formula  space group  system  functional  result  measured
ScVFe2C  P4/mmm  -  PBEsol  lattice constant a 3.823 Å; lattice constant c 3.944 Å; mean distance from the V site to its 2 nearest neighbours 1.972 Å  -
Ti2SnN  P63/mmc  -1% biaxial strain in the (0001) plane  r²SCAN  lattice constant a 3.126 Å; lattice constant c 13.59 Å; density 6.596 g/cm³; mean distance to the nearest neighbour 2.316 Å; shortest distance from N to its first shell of neighbours 2.114 Å; longest distance from N to its first shell of neighbours 2.114 Å  -
C28H22O2S4  P21/c  at 1.5 GPa  r2SCAN+D3(BJ)  lattice constant a 10.35 Å; lattice constant b 5.236 Å; lattice constant c 20.19 Å; density 1.599 g/cm³; mean distance to the nearest neighbour 1.190 Å; shortest distance from H to its first shell of neighbours 1.077 Å  C28H22O2S4 (P21/c): a = 10.771, b = 5.514, c = 20.877 Å (single crystal, 293 K, single-crystal X-ray diffraction, on the paper's own axes)
SrSnHf2O6  R3  -  r²SCAN  lattice constant a 5.499 Å; lattice constant c 18.00 Å; density 6.969 g/cm³; mean distance to the nearest neighbour 2.111 Å  -
geikielite (MgTiO3)  R-3  -  HSE06  lattice constant a 5.043 Å; lattice constant c 13.87 Å; density 3.920 g/cm³; mean distance to the nearest neighbour 1.898 Å; shortest distance from Ti to its first shell of neighbours 1.860 Å; longest distance from Ti to its first shell of neighbours 2.088 Å  a = 5.054, c = 13.898 Å (ilmenite, ceramic, hexagonal setting, X-ray diffraction), density 3.895 g/cm³ (geikielite)
Sn3GeSi10  R3m  -  r²SCAN  lattice constant a 4.028 Å; lattice constant c 69.26 Å; density 3.633 g/cm³; mean distance to the nearest neighbour 2.400 Å  -
La6As2SbBi3  C2/m  +2% biaxial strain in the (010) plane  r²SCAN  lattice constant a 20.40 Å; lattice constant b 4.513 Å; lattice constant c 9.379 Å; density 6.850 g/cm³; mean distance to the nearest neighbour 3.216 Å; shortest distance from Bi to its first shell of neighbours 3.269 Å  -
Nb2Co3Zn2  R-3m  no spin  PBEsol  lattice constant a 4.172 Å; lattice constant c 19.00 Å; density 8.580 g/cm³; mean distance to the nearest neighbour 2.436 Å  -